TM gives a Nb-for-Fe substitution (NbFe) (next to 4 Al and 4 Fe) in triiron aluminide (Fm-3m, #225) (1 in 24) (remark: doubtful: it includes the strain energy of another functional's geometry) a substitution energy of 0.84 eV.
r²SCAN predicts that a La-for-Sr substitution (LaSr) (site 1 of 2) in Au1 N4 Sr8 (R-3m, #166) (1 in 16) has a lattice constant a of 7.709 Å, a lattice constant c of 21.43 Å, a mean distance from the doped site to its 3 nearest neighbours of 2.398 Å and a change in volume per atom of -1.183 %.
PBEsol predicts that As3 Cu1 O8 (C2/m, #12) (remark: doubtful) has a lattice constant b of 5.300 Å and a lattice constant c of 7.393 Å.
HSE06 gives D019 Fe3Ge a magnetic moment of 2.02 μB/atom. Experiment gives it a saturation moment per atom of 1.65 μB (hexagonal D0_19 (ε), 0 K).
rev-vdW-DF2 predicts that ruthenium diselenide (C2/m, #12) has a formation energy of -0.33 eV/atom. As measured, RuSe2 (Pa-3) has a formation enthalpy of -162.1 kJ/mol (298.15 K, static decomposition pressures).
r²SCAN gives a Cu-for-Rh substitution (CuRh) in Rh2 Ta1 Zn1 (I4/mmm, #139) (1 in 16) a lattice constant a of 4.047 Å, a lattice constant c of 7.062 Å, a mean distance from the doped site to its 12 nearest neighbours of 2.734 Å and a change in volume per atom of -0.328 %.
OFR2 gives Se substituting for C (site 2 of 2) in AgC2N3 (Pnma) (1 in 16) (remark: doubtful: it includes the strain energy of another functional's geometry) a substitution energy of 1.82 eV.
PBEsol predicts that C2 Hf1 N1 Ti2 (110) (I4mm, #107) (6.6 Å film) has a work function of 3.62 eV.
r²SCAN gives a neutral Au-on-Mg antisite (AuMg) in Au2 Mg1 O4 (C2/c, #15) (28-atom cell) a net spin moment of the cell of 1 μB and a largest spin moment on one atom of 0.477 μB.
PBEsol0 predicts that an Au-for-In substitution (AuIn) (site 1 of 2) in bixbyite indium(III) oxide (1 in 16) (remark: doubtful) has a computed widest gap near the Fermi level of 2.192 eV. In the lab, undoped In2O3 (Ia-3) shows a band gap of 2.95 eV (ceramic, diffuse reflectance).
r2SCAN+SOC predicts that Al7 La4 Ni1 Pd6 Pt2 (C2, #5) (close pair) has a density of states within about 0.4 eV of the Fermi level of 0.659 states/eV per atom.
LDA gives a C-for-O substitution (CO) (4-fold site) in high-pressure clinoenstatite (magnesium metasilicate) (C2/c, #15) (1 in 24) a computed gap between filled and empty levels of 1.288 eV.
r²SCAN gives a neutral vacancy on the Au sublattice (VAu) in Au1 Ca2 Pd1 (P4/mmm, #123) (32-atom cell) a mean outward shift of the defect site's first shell of neighbours of 0.004 Å and a largest shift of a host atom of 0.022 Å.
PBEsol predicts that Cr1 Ta4 (100) (I4/m, #87) (7.2 Å film) has a density of states within about 0.2 eV of the Fermi level of 1.159 states/eV per atom.
PBEsol predicts that bismuth indate (100) (Pna2_1, #33) (6.0 Å film) has an ionization potential of 6.01 eV.
PBEsol gives a Ge-for-As substitution (GeAs) (site 2 of 2) in a sheet of arsenic(III) oxide (1 in 8) a substitution energy of 0.57 eV.
HSE06 predicts that a Mn-for-Hf substitution (MnHf) in 1T-hafnium diselenide (1 in 9) (remark: doubtful: the run may have ended in a false, metastable or unconverged electronic or spin state) has a computed widest gap near the Fermi level of 0.667 eV, a computed gap between filled and empty levels of 0.667 eV, a net spin moment of the cell of 1 μB and a largest spin moment on one atom of 1.456 μB. Experimentally, undoped HfSe2 (P-3m1) has a band gap of 1.1 eV.
PET-OMat-S (machine-learned potential) gives Fe4 Mn1 (001) (I4/mmm, #139) (21.0 Å film) a surface energy of 2.61 J/m2.
HSE06 gives Au3 Hf2 (110) (P4/nmm, #129) (9.9 Å film) a density of states within about 0.2 eV of the Fermi level of 0.352 states/eV per atom.
PET-MAD-S 1.6 (machine-learned potential) predicts that C1 In6 N1 P1 (P-1, #2) has a transverse speed of sound in a polycrystal of 1.702 km/s and an elastic Debye temperature of 209.2 K.
r²SCAN gives Ge6 Ta1 Ti2 (001) (C222, #21) (20.2 Å film) a mean distance to the nearest neighbour of 2.638 Å, a distance between the film's outermost nuclei of 18.27 Å and a shortest distance between two atoms of 2.584 Å.
r2SCAN+SOC gives Au substituting for Ag in SrAg2Al3 (P6/mmm) (1 in 12) (remark: doubtful: it includes the strain energy of another functional's geometry) a substitution energy of -0.93 eV.
optPBE-vdW predicts that a neutral O self-interstitial (O_i) in Cs3 F1 O4 S1 (P-43m, #215) (36-atom cell, from the pure elements) (remark: doubtful: it includes the strain energy of another functional's geometry) has a formation energy of 2.83 eV.
LDA predicts that a neutral Zr-on-Hf antisite (ZrHf) (site 2 of 4) in a sheet of Hf4 Se8 Te2 Zr1 (30-atom cell) (remark: doubtful: the cell may not be fully relaxed) has an ionization potential of 5.31 eV.